With rSCAN, we obtain for TiTa2NbAl12 in Pmmm a density of states within about 0.4 eV of the Fermi level of 0.228 states/eV per atom.
With GGA-PBE, we obtain for Ru5CuAl6 in Cmmm, #65 (uniaxially strained by -1.2% along [001]) a density of states within about 0.4 eV of the Fermi level of 0.490 states/eV per atom.
Calculations on NaYbTe2 in R-3m with HSEsol (remark: 4f levels left out) yield a calculated band gap of 1.91 eV.
Measurements on unstrained ZnGeAs2 (I-42d) find a volume of 22.40 Å³/atom (diffraction). With r2SCAN meta-GGA, we obtain for chalcopyrite zinc germanium diarsenide in I-42d, #122 (+4.5% biaxial strain parallel to (001)) a volume of 23.6 Å³ per atom.
With r2SCAN meta-GGA, we obtain for YTaP2Cl2 in R-3m a calculated band gap of 0.00 eV.
Calculations on RuCoPdSi6 in I4mm, #107 with GGA-PBE yield an energy of formation of -0.33 eV per atom.
With PET-MAD-S 1.6 (machine-learned potential), we obtain for CsCl-type LuHg in Pm-3m, #221 a longitudinal speed of sound in a polycrystal of 2.975 km/s, a transverse speed of sound in a polycrystal of 1.519 km/s and an elastic Debye temperature of 176.4 K.
Calculations on Mg3Zn5O8 in P3m1 (+1% uniaxial strain along [1-100]) with GGA-PBE yield a calculated band gap of 1.32 eV.